[PBEsol] K4ZnAs2 [R-3m]: a-axis lattice constant = 5.679 angstrom, lattice parameter c = 26.69 angstrom; vs experimental value: a = 5.753, c = 26.866 Å (293 K, diffraction)
[LDA (VWN)] C15 ZrCo2 [Fd-3m], Nb-for-Zr substitution (Nb_{Zr}), 25% Nb-doped: electronic density of states near the Fermi level (within about 0.4 eV) = 1.322 states/eV per atom
[PW91] K2Li8TaNbO10 [P1] (remark: doubtful: it includes the strain energy of another functional's geometry): energy of mixing ΔE_mix (reference states: KLi4NbO5 and KLi4TaO5, both in space group P-1) = -0.115 meV atom⁻¹
[PBE] BSb, two-dimensional (2D) nanosheet: ionization energy = 4.43 eV